Computed values

Calculations on MnP-type IrSi (+0.5% biaxial strain in the (001) plane) with TM yield an atomic volume of 14 Å³ per atom. Experimentally, unstrained IrSi (Pnma) has a volume of 13.99 Å³/atom (diffraction).
With PET-OMat-S (machine-learned potential), we obtain for YHfFe2CGe2 in Cm (at 7.5 GPa) an atomic volume of 14 Å³ per atom.
Calculations on GeMn3 in P6_3/mmc (at 16 GPa) with SOGGA yield an atomic volume of 11 Å³ per atom.
Calculations on LiO3Ta in Pm-3m with LDA yield an atomic volume of 12 Å³ per atom. As measured, LiO3Ta (R3c) has a volume of 10.57 Å³/atom (293 K, diffraction).
Calculations on CrSbZr in Pnma (-0.8% uniaxial strain along [010]) with PBEsol yield an atomic volume of 19 Å³ per atom.
Calculations on Ga3In4P6Sb in R3m with PBEsol yield an atomic volume of 24 Å³ per atom.
With PBEsol, we obtain for CoPt3Si4Y2 in P-4m2 an atomic volume of 16 Å³ per atom.
Calculations on vacancy-ordered double perovskite Br6Cs2Te with HSE06 yield an atomic volume of 39 Å³ per atom. When it is measured, the volume is 35.71 Å³/atom (diffraction).
Calculations on Hf2MnRh in P4/mmm with PBEsol yield an atomic volume of 16 Å³ per atom.
With optPBE-vdW, we obtain for Ag2PdSn4 in C2/m an atomic volume of 23 Å³ per atom.
Calculations on Ge2LaPdPt in C2 with MACE-MPA-0 (machine-learned potential) (remark: doubtful: it relaxed to a cell whose proportions differ from the given one's by over 8%) yield an atomic volume of 20 Å³ per atom.
Calculations on alpha-Fe (+1% biaxial strain in the (110) plane) with OFR2 yield an atomic volume of 11 Å³ per atom. In experiments on unstrained Fe (Im-3m), the volume is 11.64 Å³/atom (10 K, diffraction).
Calculations on rock-salt CdS in Fm-3m with SCAN+rVV10 yield an atomic volume of 20 Å³ per atom. Experiment gives CdS (F-43m) a volume of 24.81 Å³/atom (diffraction).
Calculations on Fe5Ni4Si3 in Imm2 (Imm2 order with 67% unlike pairs) with PBEsol yield an atomic volume of 11 Å³ per atom.
With EAM (force field), we obtain for FePd2Pt5 in I4/mmm (at 1.5 GPa) an atomic volume of 14 Å³ per atom.
With MACE-MPA-0 (machine-learned potential), we obtain for Co4Cu3 in I4/mmm (-2% uniaxial strain along [100]) an atomic volume of 11 Å³ per atom.
Calculations on GeLi2PbS3Se in Cm with PET-OMat-S (machine-learned potential) yield an atomic volume of 22 Å³ per atom.
With MACE-MPA-0 (machine-learned potential), we obtain for SnU in Pm-3m an atomic volume of 26 Å³ per atom.
Calculations on CuV3 in Cmmm with AM05 yield an atomic volume of 13 Å³ per atom.
With rVV10, we obtain for Hf3In4PbTe4 in Pm an atomic volume of 30 Å³ per atom.
With r2SCAN+D3(BJ), we obtain for HfSe6SnZr in R3 an atomic volume of 26 Å³ per atom.
With optPBE-vdW, we obtain for S2Se5TeZr4 in P3m1 an atomic volume of 26 Å³ per atom.
With SevenNet-0 (machine-learned potential), we obtain for AgCa in Pm-3m an atomic volume of 26 Å³ per atom. In the lab, AgCa (Cmcm) shows a volume of 27.22 Å³/atom (diffraction).
Calculations on Zn2Sb2O7 in C2/m (-1.2% uniaxial strain along [001]) with PET-OMat-S (machine-learned potential) yield an atomic volume of 15 Å³ per atom.